First-principles data

formula; space group; system; theory; remark; result; measured
orthorhombic Cd3SeS2; Cmc21, No. 36; -; PET-OMat-S+D3(BJ) (machine-learned potential); -; "mean κ_lat (T = 300 K) 5.849 W m⁻¹ K⁻¹; Tr(κL)/3 at 300 K with zero isotopic mass variance 6.034 W m⁻¹ K⁻¹"; -
tetragonal NaMgAs; P4/nmm, No. 129; -; r2SCAN meta-GGA; -; "mean κ_lat (T = 300 K) 2.575 W m⁻¹ K⁻¹; lattice thermal conductivity perpendicular to the c axis at 300 K 3.044 W m⁻¹ K⁻¹; lattice contribution to the c-axis thermal conductivity at 300 K 1.637 W m⁻¹ K⁻¹; Tr(κL)/3 at 300 K with zero isotopic mass variance 2.630 W m⁻¹ K⁻¹"; -
r-BN; R3m; -; rev-vdW-DF2; doubtful: two programs disagree under rev-vdW-DF2; "mean κ_lat (T = 300 K) 207.2 W m⁻¹ K⁻¹; lattice thermal conductivity perpendicular to the c axis at 300 K 306.7 W m⁻¹ K⁻¹; lattice contribution to the c-axis thermal conductivity at 300 K 8.371 W m⁻¹ K⁻¹; Tr(κL)/3 at 300 K with zero isotopic mass variance 255.5 W m⁻¹ K⁻¹"; "BN (cubic, F-43m): thermal conductivity = 6 W/(cm K), or 600 W/(m K) (300 K); BN (hexagonal, P63/mmc): thermal conductivity = 3 W/(m K) (along c, approximate value); BN (phase not stated): thermal conductivity = 390 W/(m K) (polycrystal, in the basal plane, 300 K, pyrolytic, 4.4% porosity)"
tetragonal Ga2BP3; I-4m2, No. 119; -; PET-OMAD-S (machine-learned potential); doubtful; "mean κ_lat (T = 300 K) 46.80 W m⁻¹ K⁻¹; lattice thermal conductivity perpendicular to the c axis at 300 K 53.09 W m⁻¹ K⁻¹; Tr(κL)/3 at 300 K with zero isotopic mass variance 49.49 W m⁻¹ K⁻¹"; -
rhombohedral ordered PbGe0.5Si3.5; R3m, No. 160; -; GGA-PBEsol; "doubtful: two programs disagree under PBEsol; metallic, and in good metals electrons carry most of the heat; the lattice part leaves out scattering by electrons, so may be too high"; "mean κ_lat (T = 300 K) 16.03 W m⁻¹ K⁻¹; lattice thermal conductivity perpendicular to the c axis at 300 K 20.92 W m⁻¹ K⁻¹; Tr(κL)/3 at 300 K with zero isotopic mass variance 16.99 W m⁻¹ K⁻¹"; -
rhombohedral MgCN2; R-3m, No. 166; -; GGA-PBEsol; -; "mean κ_lat (T = 300 K) 23.97 W m⁻¹ K⁻¹; lattice thermal conductivity perpendicular to the c axis at 300 K 22.63 W m⁻¹ K⁻¹; lattice contribution to the c-axis thermal conductivity at 300 K 26.65 W m⁻¹ K⁻¹; Tr(κL)/3 at 300 K with zero isotopic mass variance 24.71 W m⁻¹ K⁻¹"; -
trigonal Mg5ZnO6; P31m, No. 157; -; PET-OMAD-S (machine-learned potential); -; "mean κ_lat (T = 300 K) 28.09 W m⁻¹ K⁻¹; lattice thermal conductivity perpendicular to the c axis at 300 K 25.24 W m⁻¹ K⁻¹; lattice contribution to the c-axis thermal conductivity at 300 K 33.78 W m⁻¹ K⁻¹; Tr(κL)/3 at 300 K with zero isotopic mass variance 29.91 W m⁻¹ K⁻¹"; -
half-Heusler TaFeSb; F-43m, No. 216; +1.6% (111) biaxial strain; PET-OMat-S (machine-learned potential); -; "mean κ_lat (T = 300 K) 20.69 W m⁻¹ K⁻¹; lattice thermal conductivity perpendicular to the c axis at 300 K 20.49 W m⁻¹ K⁻¹; lattice contribution to the c-axis thermal conductivity at 300 K 21.09 W m⁻¹ K⁻¹; Tr(κL)/3 at 300 K with zero isotopic mass variance 20.83 W m⁻¹ K⁻¹"; unstrained TaFeSb (F-43m): thermal conductivity = 8.8 W/(m K) (polycrystal, 295 K, laser flash)
cubic ordered Mg0.75Zn0.25O; Pm-3m, No. 221; -; r2SCAN meta-GGA; -; "mean κ_lat (T = 300 K) 25.32 W m⁻¹ K⁻¹; Tr(κL)/3 at 300 K with zero isotopic mass variance 26.43 W m⁻¹ K⁻¹"; -
orthorhombic ordered Mg0.25Hg0.75Se0.5Te0.5; Cmm2, No. 35; -; GGA-PBEsol; -; "mean κ_lat (T = 300 K) 0.490 W m⁻¹ K⁻¹; Tr(κL)/3 at 300 K with zero isotopic mass variance 0.490 W m⁻¹ K⁻¹"; -
rhombohedral BaMgS2O8; R-3, No. 148; -; GGA-PBEsol; doubtful: two programs disagree under PBEsol; "mean κ_lat (T = 300 K) 2.077 W m⁻¹ K⁻¹; lattice contribution to the c-axis thermal conductivity at 300 K 1.418 W m⁻¹ K⁻¹; Tr(κL)/3 at 300 K with zero isotopic mass variance 2.084 W m⁻¹ K⁻¹"; -
orthorhombic ordered Ga0.25Al0.75N; Amm2, No. 38; -0.5% (001) biaxial strain; PET-OMAD-S (machine-learned potential); -; "mean κ_lat (T = 300 K) 121.3 W m⁻¹ K⁻¹; Tr(κL)/3 at 300 K with zero isotopic mass variance 126.8 W m⁻¹ K⁻¹"; -